| Formula | Symmetry | Case | Functional | Remark | Result | measured |
|---|---|---|---|---|---|---|
| SmBi2O4Br | P4/mmm | - | HISS | - | theoretical Eg 0.0 eV | - |
| ordered Mg0.5Zn0.5Se | I-42d | - | r2SCAN | - | electron effective mass m* 0.18 m_e | - |
| Zr7In | Fm-3m | - | r2SCAN | - | average volume per atom 23 Å³ per atom | - |
| CdHg3SeTe3 | Amm2 | - | PBEsol+D3(BJ) | - | G_Hill 12.66 GPa; E_Hill 34.97 GPa; νH 0.381; polycrystalline longitudinal sound velocity 2.926 km s⁻¹; isotropic aggregate VS 1.283 km s⁻¹; elastic-constant Debye temperature TD 136.2 K | - |
| NbSiAs | P4/nmm | - | HSE03 | - | average volume per atom 16 Å³ per atom | volume = 16.04 Å³/atom (diffraction) |
| Ca2Ta2O7 | Fd-3m | - | LDA | - | average high-frequency dielectric constant 5.006; isotropically averaged refractive index n(λ → ∞) 2.237; refractive index difference ne − no 0.000 | - |
| SnSbSe | Pmn21 | - | PET-MAD-S 1.6 (machine-learned potential) | without LO-TO splitting | ω_max(Γ) 199 cm⁻¹ | - |
| ordered Ge0.125Si0.875 | I-42m | +3% biaxial strain parallel to (001) | HLE17 | - | theoretical Eg 1.0 eV | - |
| ordered Rb0.5Li2.5Bi | P3m1 | - | PBEsol | - | stiffness matrix element C44 4.11 GPa; νH 0.254 | - |
| ZnHfO3 | R-3 | - | SevenNet-0 (machine-learned potential) | - | G_Hill 32.78 GPa; E_Hill 91.87 GPa; stiffness matrix element C11 264.8 GPa; stiffness matrix element C12 149.3 GPa; stiffness matrix element C13 100.4 GPa; stiffness matrix element C33 200.2 GPa | - |
| LiYSe2 | P3m1 | - | PBEsol | - | static dielectric constant κ 13 | - |
| GaPSiS | P3m1 | - | PBEsol+D3(BJ) | - | average volume per atom 20 Å³ per atom | - |
| MgCu2SnSe4 | P-42m | - | PBEsol | - | ΔEf -0.5 eV atom⁻¹ | - |
| KScTi2O6 | Imm2 | - | PBEsol | doubtful | electron effective mass m* 1.30 m_e | - |
| LiAuH2 | R-3m | -1% uniaxial strain along [11-20] | LDA | - | theoretical Eg 0.0 eV | - |
| ordered Sc0.5Ga0.5N | Cm | +2% [010] uniaxial strain | r2SCAN | - | lowest q = 0 optical phonon frequency ν_opt (minus sign if imaginary) 135.9 cm⁻¹ | - |